Simulation summary

DFT (r2SCAN) gives ScTiHfN [P-3m1] a volume of 16 Å³/atom.

DFT (r2SCAN) gives LiTaRhTl [F-43m] a mean electron mass of 2.92 m_e.

DFT (r2SCAN) predicts that Hf2Zr5C3N4 [R3m] has a volume of 12 Å³/atom.

MGGAC predicts that MoRh6Sn [P4/mmm] has a density of states within about 0.2 eV of the Fermi level of 0.582 states/eV per atom.

In experiments on unstrained Mn3Si (Fm-3m), the volume is 11.67 Å³/atom (diffraction). MACE-MPA-0 (machine-learned potential) gives Heusler-type Mn3Si (+0.5% axial strain in the [111] direction) a volume of 11 Å³/atom.

MACE-MPA-0 (machine-learned potential) predicts that Mg3TaAu4 [P4/mmm] has an elastic constant C44 of 63.34 GPa, a Poisson's ratio (Hill average) of 0.344, a longitudinal speed of sound in a polycrystal of 3.430 km/s, a transverse speed of sound in a polycrystal of 1.671 km/s and an elastic Debye temperature of 214.5 K.

MACE-MPA-0+D3(BJ) (machine-learned potential) gives LaFCl2 [R3m] (at 4 gigapascals) a volume of 21 Å³/atom.

rMS-RPBEl gives NdCuGa3 [I4mm] an energy of formation of -0.6 eV/atom.

GAM gives PbVO2H [P4/mmm] (remark: doubtful: it includes the strain energy of another functional's geometry) an energy of formation of -0.9 eV/atom.

DFT (r2SCAN) predicts that Ta2VFe3 [R-3m] (magnetic moments in a 120° arrangement) has a density of states within about 0.2 eV of the Fermi level of 0.890 states/eV per atom and a largest spin moment on one atom of 1.788 μB.

Experiment gives CoSi2 (Fm-3m) a volume of 12.87 Å³/atom (diffraction). PET-OMat-S (machine-learned potential) gives CoSi2 [Pnnm] a volume of 13 Å³/atom.

SCAN gives a freestanding sheet of SnGeS3 (ε_biax = +1% in plane) an electron affinity of 3.7 eV.